DFT results

tetragonal Cd2NaTe4Tl [I-42m] by DFT-HSE06 => theoretical lowest direct bandgap 1.32 eV
monoclinic K2O3Zn2 [P2_1/c] by the study of doping limits (r2SCAN, against HSE06's band edges) => VBM-referenced Fermi energy at the hole-doping limit 0.23 eV, n-type doping limit (E_CBM − E_F) -0.32 eV
Li3Ta8Co8Ga3Sn5 [R3m], (10-17) surface, no spin by DFT-r2SCAN (remark: may be polar) => specific surface energy 2.32 J m-2
monoclinic Ge4K8O17Zn4 [P2_1] by DFT-r2SCAN => cell volume per atom 15.2 Å³/atom
triclinic Ge3Na3O14Si2Ta [P1] by DFT-r2SCAN => self-trapped hole level depth 2.58 eV, self-trapping energy of the hole polaron 1.04 eV
tetragonal ordered In0.2Al0.8N [I-4] by DD-RSH-CAM with spin-orbit coupling => theoretical E_g 4.77 eV [expt.: In0.2Al0.8N (alloy, P63mc): band gap 4.24 eV (film, along c, 300 K, spectroscopic ellipsometry)]
tetragonal GeHg18S20 [P-42m] by r2SCAN+rVV10 => D_calc 7.25 g/cm³, formation energy with respect to competing phases 39 meV atom⁻¹, cohesive energy 2.24 eV/atom
orthorhombic ordered NiGe0.5Si0.5 [Pmc2_1] by DFT-r2SCAN => modulus of rigidity 81 GPa, Young's modulus (Y) 208 GPa